{"compound": "K2Te", "space_group": "Fm-3m", "method": "r²SCAN+rVV10", "net moment [μB per atom]": 0.0}
{"compound": "FeAlSi", "space_group": "Fddd", "method": "DFT (r2SCAN)", "net moment [μB per atom]": 0.5}
{"compound": "Rb2As3", "space_group": "Fmmm", "method": "DFT (r2SCAN)", "net moment [μB per atom]": 0.0}
{"compound": "Sc2Se2S", "space_group": "Fddd", "method": "DFT (r2SCAN)", "net moment [μB per atom]": 0.0}
{"compound": "Al2V5C3", "space_group": "R-3m", "method": "DFT (r2SCAN)", "net moment [μB per atom]": 0.0}
{"compound": "W3Re", "space_group": "Fm-3m", "method": "DFT (r2SCAN)", "net moment [μB per atom]": 0.0}
{"compound": "perovskite CrTlO3", "method": "r²SCAN+U", "net moment [μB per atom]": 0.0}
{"compound": "ZrHf2Si2", "space_group": "Pmc2_1", "method": "DFT (r2SCAN)", "net moment [μB per atom]": 0.0}
{"compound": "CoMn2Ge", "space_group": "I-4m2", "lab value": "CoMn2Ge (F-43m): saturation moment per atom 0.7475 μB (polycrystal, 5 K, SQUID)", "method": "DFT (r2SCAN)", "net moment [μB per atom]": 0.2}
{"compound": "V4ZnCu3O14", "space_group": "P1", "method": "r²SCAN+U", "remark": "the magnetic order is undecided", "net moment [μB per atom]": 0.0}
{"compound": "In2Cd3Se6", "space_group": "R3", "method": "r²SCAN+rVV10", "net moment [μB per atom]": 0.0}
{"compound": "AlInBaTe4", "space_group": "I222", "method": "r²SCAN+rVV10", "net moment [μB per atom]": 0.0}
{"compound": "Nb6NaSe8", "space_group": "P-3", "method": "DFT (r2SCAN)", "net moment [μB per atom]": 0.0}
{"compound": "rock salt CaO", "space_group": "Fm-3m", "method": "DFT (r2SCAN)", "net moment [μB per atom]": 0.0}
{"compound": "VCu2O5", "space_group": "P2_1/c", "method": "r²SCAN+U", "net moment [μB per atom]": 0.0}
{"compound": "BiPdSc", "space_group": "P6_3/mmc", "method": "DFT (r2SCAN)", "net moment [μB per atom]": 0.0}